Simulation summary

Crystal & Space group & System & experimental value & Method & Remark & Result \\
\hline
gray selenium & - & - & highest zone-centre phonon = 237 cm⁻¹ (trigonal selenium, single crystal, A1, Raman) & rVV10 & without LO-TO splitting & ω_max(Γ) 193 cm-1 \\
MgPdCuGa & F-43m & - & - & MACE-MPA-0 (machine-learned potential) & - & VRH shear modulus G 25.97 GPa; Young's modulus E in the Hill approximation 71.61 GPa; C11 111.3 GPa; C12 92.22 GPa; C44 49.35 GPa; isotropic Poisson ratio (VRH) 0.379 \\
Ru3Mo3N4 & P4mm & on the lattice of Nb3Mo3N4 & - & GGA-PBEsol & - & average nearest-neighbor distance 2.094 angstrom; mean bond length between the Ru site and its 5 nearest neighbours 2.169 angstrom \\
Rb4Au4Se3S & Imm2 & - & - & r2SCAN50 & - & computed bandgap 5.1 eV \\
YScHf₂Ag₂ & P1̄ & - & - & r2SCAN+SOC & - & electronic density of states near the Fermi level (within about 0.4 eV) 0.802 states/eV per atom \\
KNaYScTe₄ & P2/m & - & - & PBEsol+D3(BJ)-ATM & - & heat of formation -1.3 eV/atom \\
YTeCl & P4/nmm & - & - & r²SCAN & without LO-TO splitting & ω_max(Γ) 272 cm-1 \\
KNaPbHgCl₆ & R3 & - & - & GGA-PBEsol & - & C33 32.65 GPa; C44 7.04 GPa; Γ-point frequency of the computational cell's topmost phonon branch 242.5 cm-1; enthalpy of mixing ΔH_mix from the R3 end members K₂PbHgCl₆ and Na₂PbHgCl₆ 4.141 meV atom⁻¹; isotropic Poisson ratio (VRH) 0.393; aggregate compressional wave velocity V_P 2.963 km/s \\
Ba₂SrMoO₆ & Fm3̄m & - & - & r²SCAN & - & heat of formation -2.9 eV/atom \\
Ti₃S₃Se₂Te & R3 & at a pressure of 2 GPa & - & r2SCAN+D3(BJ) & without LO-TO splitting & ω_max(Γ) 371 cm-1 \\
Pb₂Ge₂SeSTe₂ & Pm & - & - & N12 & doubtful: the cells may differ in a second way, such as a distortion that only some of them made, so their differences needn't come from the stated change & atomic volume 28 Å³/atom \\
SrMgAl₂Ge₂ & P3̄m1 & - & - & SCAN & - & atomic volume 22 Å³/atom \\
CsSbTe2 & R3m & - & - & HSE03 & - & computed bandgap 1.0 eV \\
TaNbMo2 & C2/m & - & - & r2SCAN+D3(BJ)-ATM+SOC & - & atomic volume 17 Å³/atom \\
Ga₅AlN₆ & P31m & - & - & PET-OMat-S+D3(BJ) (machine-learned potential) & - & atomic volume 11 Å³/atom \\
MgZn3Se4 & P-43m & - & - & DD-r2SCANH & - & computed minimum direct band gap 3.015 eV \\
InGaNAs & R3m & -1% biaxial strain parallel to (0001) & - & r²SCAN & - & unit cell dimension a 3.701 angstrom; unit cell dimension c 38.02 angstrom; calculated density 6.041 g/cm3; average nearest-neighbor distance 2.189 angstrom; minimum first-shell distance around In 2.145 angstrom; maximum distance from In to its first-shell neighbors 2.224 angstrom \\
LiSO₃F (lithium fluorosulfonate) & C2/m & +1.5% biaxial strain parallel to (001) & - & rVV10 & - & energy difference ΔE with respect to the unstrained lattice 0.944 meV atom⁻¹; average in-plane normal stress (+ tensile, − compressive) 0.777 GPa \\
TiVC & Pmn2₁ & - & - & HSE & doubtful: it includes the strain energy of another functional's geometry & heat of formation -0.7 eV/atom \\
Sr2CdO3 & Imm2 & +1.6% biaxial strain in the (001) plane & - & GGA-PBEsol & - & unit cell dimension a 3.613 angstrom; lattice parameter b 14.96 angstrom; unit cell dimension c 3.515 angstrom; calculated density 5.867 g/cm3; average nearest-neighbor distance 2.389 angstrom; minimum first-shell distance around Cd 2.388 angstrom \\
Na2HgF5 & P4/mmm & - & - & r²SCAN & - & lowest ω_opt(Γ) (< 0 if imaginary) -145.5 cm-1 \\
LiO₂Cl & C2/c & - & - & GGA-PBEsol & without LO-TO splitting & ω_max(Γ) 828 cm-1 \\
cubic CsHgCl₃ & Pm3̄m & - & volume = 32.20 Å³/atom (diffraction) & r²SCAN & - & atomic volume 30 Å³/atom \\
FrRb₂Br₃ & P3̄m1 & - & - & DD-RSH-CAM+SOC & - & computed bandgap 7.1 eV \\